DFT results

| Crystal | Space group | Theory | V/N [Å3/atom] | experimental value |
|---|---|---|---|---|
| Fe1 I4 Rb2 | P2$_1$ | DFT (r2SCAN) | 45.2 | - |
| As3 Ba1 Pd4 Rh1 | Cmcm | DFT-PBE | 19.1 | - |
| Al1 Mn1 O5 Sr2 | Pmc2$_1$ | DFT (r2SCAN) | 13.1 | - |
| F3 Pb1 Rb1 | P2$_1$/c | DFT (r2SCAN) | 21.7 | - |
| Al2 Er3 Ni2 Si2 | Pm | DFT (r2SCAN) | 17.7 | - |
| Ba2 Sn1 | Pnma | DFT-PBE | 44.6 | - |
| Be3 Mn2 Pt1 | P6$_3$/mmc | DFT-PBE | 11.1 | - |
| D023 TiAl$_3$ | - | DFT-PBE | 15.8 | - |
| Ni3 P4 | C2/m | DFT-PBE | 13.1 | - |
| Ru2 Si2 V1 | C2/m | DFT-PBE | 13.6 | - |
| LuOCl | P4/nmm | hybrid DFT (HSE06) | 18.8 | - |
| Au1 Ce1 K1 S3 | Cmcm | r2SCAN+rVV10 | 24.5 | - |
| As1 Cr1 P2 Rb4 | I4/m | r2SCAN+rVV10 | 31.2 | - |
| Pd5 Rh2 Ru1 | P4/mmm | DFT-PBE | 14.8 | - |
| Mn3GaB | Pm-3m | DFT (r2SCAN) | 13.1 | - |
| C1 Ce1 Rh3 | Pm-3m | DFT (r2SCAN) | 14.8 | - |
| WO3 | Fd-3m | DFT-PBE | 17.2 | WO3 (P21/c): volume = 13.22 Å³/atom (diffraction) |
| Hf2 O6 Ra1 Sr1 | P4$_2$/mcm | DFT (r2SCAN) | 14.5 | - |
| P1 Se3 Sn1 | P2$_1$/c | DFT-PBE | 27.2 | volume = 25.25 Å³/atom (diffraction) |
| Au1 Nb1 O4 Tl2 | Cm | r2SCAN+rVV10 | 18.3 | - |
| Mn3V2WO9 | P63cm | DFT (r2SCAN) | 10.8 | - |
| O7 P2 Pb2 | C2/m | DFT-PBE | 15.7 | O7 P2 Pb2 (P-1): volume = 13.86 Å³/atom (diffraction) |
| Ge2 La1 Pt2 | P2$_1$/c | DFT (r2SCAN) | 19.5 | - |
| N1 Tl1 Y3 | Pm-3m | DFT-PBE | 22.4 | - |